DFT results

r2SCAN meta-GGA run on trigonal MoReS₃Se (P3m1, no. 156), ε_biax = +3% in the (0001) plane, all other strains zero finished: mean density of states in a window of roughly ±0.2 eV centred on EF = 0.579 states/eV per atom
DFT-LDA run on A15 V3Ge (Pm-3n), -1.5% biaxial strain in the (001) plane finished: mean density of states in a window of roughly ±0.2 eV centred on EF = 1.309 states/eV per atom, average in-plane stress (σxx + σyy)/2 (tensile > 0) = -4.207 GPa
MACE-MPA-0 (machine-learned potential) run on trigonal zinc silicon nitride (P3m1, no. 156) finished: arithmetic mean of the Voigt and Reuss shear moduli = 87.15 GPa, Young's modulus (Voigt–Reuss–Hill average) = 222.3 GPa, elastic tensor component C11 = 289.1 GPa, elastic tensor component C12 = 105.1 GPa, elastic tensor component C13 = 76.16 GPa, elastic tensor component C33 = 401.6 GPa
HSE06 hybrid DFT run on hexagonal Sb4GeTe7 (P-3m1) finished: theoretical Eg (direct) = 0.501 eV
DFT (PBEsol) run on hexagonal zirconium nitride (P6₃/mmc, no. 194), ε_[0001] = -0.5%, uniaxial finished: volume = 11.7 Å³/atom; vs measured: unstrained ZrN (Fm-3m): volume 11.99 Å³/atom (diffraction)
r²SCAN+D4 run on tetragonal Li₆O₂ClBr (P4/mmm, no. 123) finished: volume = 11.7 Å³/atom
DFT (PBEsol) run on BiInBr₆, atomically thin sheet finished: unit-cell parameter a = 7.007 Å, average nearest-neighbour interatomic distance = 2.711 Å, thickness d from the bottommost to the topmost atom = 3.188 Å, minimum distance from Br to its nearest neighbors = 2.689 Å, d_max from Br to its first coordination shell = 2.865 Å
DFT-LDA run on hexagonal ordered W₀.₅Mo₀.₅Co₃ (P6̄m2, no. 187) (remark: doubtful: it includes the strain energy of another functional's geometry) finished: formation energy from the elements = -0.18 eV atom⁻¹